1. Cs1 H1 Pb1 (P4/nmm): r2SCAN formation energy -0.05 eV per atom
2. Cd1 In37 Rh5 Zn1 (P1): r2SCAN width of the hyperbolic range of photon energy 0.00 eV, chroma C* 1, lightness L* 88, redness a* 0.00, yellowness b* 1, least plasma energy over polarisations 2.40 eV
3. P2 Rb1 Rh2 (I4/mmm): r2SCAN+rVV10 net magnetic moment 0.00 μB per atom
4. Ir1 O4 Pt1 (Fdd2): PBEsol formation energy -0.71 eV per atom
5. moncheite (platinum ditelluride): r2SCAN+rVV10 formation energy -0.43 eV per atom [expt.: formation enthalpy -81 kJ/mol (powder, 298.15 K, calorimetry)]
6. molybdenum sulfoselenide (P3m1): vdW-DF3-opt2 barrier to sliding 4.11 meV/Å², barrier to sliding, at the harder gap if there are two 4.11 meV/Å²
7. Al1 Si1 Tc2 (Fm-3m): PBE net magnetic moment 0.00 μB per atom
8. CaMgNH (P3m1): r2SCAN net magnetic moment 0.00 μB per atom
9. B3 C4 Ca1 N1 (Pmm2): a calculation of effective masses (r2SCAN on HSE06's structure, without spin-orbit coupling) mean hole mass 0.41 mₑ, density-of-states mass of the electrons 1.22 mₑ, electron mass in the lightest direction 0.18 mₑ, electron mass in the heaviest direction 2.00 mₑ, electrons' distance to the next band at their edge 1.42 eV, density-of-states mass of the holes 1.14 mₑ
10. Cu1 Sn1 Zr1 (P63mc): PBEsol resistivity at 300 K 49.2 μΩ cm
11. Li2Pb2Te3 (R-3m): r2SCAN+rVV10 density 6.52 g/cm³, energy above competing phases 21 meV/atom, cohesive energy 3.19 eV/atom
12. Ru1 Te3 Y4 (I4/mmm): a learned potential, which relaxed it where DFT didn't volume, as a learned potential alone relaxes it 27.90 Å³ per atom, formation energy, as a learned potential alone relaxes it -1.129 eV per atom, energy above rivals, as a learned potential alone relaxes it 134 meV per atom